Simulation summary

We ran HISS on a nanosheet of Ca₂FeO₃Br (P4/nmm, tetragonal) (2 monolayers) (remark: not the ground state) and found that its magnetic moment is 0.71 μB/atom.

We ran optB86b-vdW on neutral interstitial Al (Alᵢ) in CuAlGe (F4̄3m, cubic) (pure-element reservoirs, 24-atom supercell) (remark: doubtful: it includes the strain energy of another functional's geometry) and found that its formation energy E_f is 2.15 eV.

When the Cs₂Cd₂OSe₂(010) surface (C2/m, monoclinic) (8.7 Å slab) is calculated with HSE06, the electron affinity (EA) is 2.35 eV.

When PbSn2SSe2 (I4/mmm) is calculated with LDA, the calculated band gap Eg is 0.00 eV.

When Mg at the Zn position (Mg_{Zn}) in Zr₄ZnN₃ (P6₃/mmc, hexagonal) (1 out of 6) is calculated with HSE06, the ΔE_sub is 0.49 eV.

We ran GLLB-SC on B8P6SbAs (Amm2) and found that its CBM effective mass is 0.31 mₑ.

When Mn at the Ge position (Mn_{Ge}) in scheelite ZrGeO₄ (1 out of 4) is calculated with LDA, the net spin magnetization integrated over the cell is 3 Bohr magnetons and the maximum spin magnetic moment on a single atom is 2.518 Bohr magnetons.

We ran r2SCAN on the (101) surface of Nb5Ir4Pd (P4/mmm) (8.4 Å film) and found that its calculated band gap Eg is 0.00 eV.

When Au at the W position (Au_{W}) in WO₃ (P4̄2₁m, tetragonal) (1 out of 8) is calculated with AM05+U, the calculated HOMO-LUMO gap is 0.000 eV.

We ran r2SCAN on Sb at the As position (Sb_{As}) in CoAsS (P2₁3, cubic) (1 out of 8) and found that its ΔE_sub is 0.63 eV.

We ran HSE03 on the SnGe₂SeTe₂(010) surface (Cm, monoclinic) (6.3 Å slab) (remark: doubtful: the k-mesh, or the interpolation on it, may be too coarse) and found that its calculated band gap Eg is 0.49 eV.

We ran WC on a (100)-oriented film of TlHBr₂ (~7 Å thick, indexed on the ordered crystal's axes, outermost Br replaced by Cl) and found that its E_vac − E_VBM is 6.20 eV.

We ran r2SCAN+rVV10 on the CaCo₂Si₂N(100) surface (I4/mmm, tetragonal) (7.4 Å slab) and found that its E_vac − EF is 4.40 eV.

We ran r2SCAN on the Au₃In₃BiSb₂(112̄0) surface (P3m1, trigonal) (6.9 Å slab) (remark: doubtful: it includes the strain energy of another functional's geometry) and found that its surface energy per unit area is 0.37 J/m².

When Co₃BSn (Pm3̄m, cubic) is calculated with PBEsol, the calculated band gap Eg is 0.00 eV.

When the CsVSSe₂(010) surface (P1̄, triclinic) (13.1 Å slab) is calculated with HSE12 (remark: doubtful: this k-mesh is coarse for a metal), the E_vac − E_VBM is 4.51 eV.

We ran r2SCAN+SOC on the BaAg₂Al(101̄0) surface (P6₃/mmc, hexagonal) (11.9 Å slab) and found that its DOS within ~0.2 eV of EF is 0.615 states/eV per atom.

We ran HSE06 on CoNiCu₃Al₅ (P4mm, tetragonal) and found that its calculated band gap Eg is 0.00 eV.

We ran r2SCAN on BaAuSb (P6₃/mmc, hexagonal) and found that its cell length a is 4.800 Å and its unit cell dimension c is 9.420 Å. Measurements on it find a = 4.75, c = 9.327 Å (synchrotron powder X-ray diffraction).

We ran PBEsol+DMFT on rhombohedral La₂CoMnO₆ and found that its largest screened d-shell local moment in the paramagnetic phase is 2.970 Bohr magnetons and its largest instantaneous d-shell moment m_inst is 3.156 Bohr magnetons.

We ran r2SCAN on the (110) surface of Mo2GeSi3 (P4mm) (4.6 Å film) and found that its surface energy per unit area is 2.08 J/m².

When a neutral vacancy on the F sublattice (V_{F}) in Na₂RuF₆ (P3̄1m, trigonal) (27-atom simulation cell) is calculated with r2SCAN, the DOS within ~0.4 eV of EF is 0.241 states/eV per atom, the spin polarisation near the Fermi level is -99.82 %, the net spin magnetization integrated over the cell is 7 Bohr magnetons and the maximum spin magnetic moment on a single atom is 2.023 Bohr magnetons.

We ran HSEsol on the Zr₄CN₃(110) surface (P4/mmm, tetragonal) (4.6 Å slab) (remark: doubtful: it includes the strain energy of another functional's geometry) and found that its surface energy per unit area is 1.86 J/m².

We ran r2SCAN on a (100)-oriented film of SrAl₂Te₄ (thickness ≈ 12 Å, indices referred to the ordered cell) and found that its calculated minimum direct band gap is 2.221 eV.